Computed values

| Formula | Symmetry | Case | Functional | Remark | Cell volume per atom [Å³ per atom] | measured |
|---|---|---|---|---|---|---|
| sodium strontium cobalt hydride NaSrCoH6 | F-43m | - | HSE06 | - | 10.5 | - |
| yttrium scandium antimonide Y5ScSb6 | C2/m | - | PET-OMat-S (machine-learned potential) | - | 29.2 | - |
| silver gallium sulfide AgGaS2 | P3m1 | -3% [11-20] uniaxial strain | LDA | - | 18.2 | unstrained AgGaS2 (I-42d): volume 21.30 Å³/atom (diffraction) |
| Ru3NiGe4 | Pm | - | r2SCAN | - | 14.4 | - |
| hafnium nickel silicide HfNi2Si2 | I4/mmm | - | SG4 | - | 13.2 | - |
| cesium gold selenide CsAuSe2 | P4/mbm | under 2 GPa pressure | r2SCAN | - | 30.4 | - |
| barium aluminum bismuth oxide Ba2AlBiO6 | Fm-3m | - | SevenNet-0 (machine-learned potential) | - | 14.1 | - |
| ZnIn2GeO6 | R3 | -0.8% [0001] uniaxial strain | r2SCAN | - | 11.2 | - |
| VZrCN | P4mm | - | OFR2 | - | 10.8 | - |
| Ti-V compound TiV5 | P-3m1 | - | OFR2 | - | 13.7 | - |
| PtPdHgIn | Pmmm | at 16 GPa | r2SCAN | - | 16.2 | - |
| CrRuFe2 | P4/mmm | - | BEEF-vdW | doubtful | 12.4 | - |
| W-Co-Zn compound WCo2Zn | P4/mmm | (001) plane strained biaxially by -1.6% | LDA | - | 11.6 | - |
| Cd2Zn2Hg2S3Se3 | P1 | - | r2SCAN | - | 25.2 | - |
| Rb-Na-Bi compound Rb2NaBi | P6_3/mmc | - | PET-MAD-S 1.6 (machine-learned potential) | - | 44.0 | - |
| Rh-Co-Ni-Al compound RhCo3Ni2Al6 | I4/mmm | - | HISS | doubtful | 12.2 | - |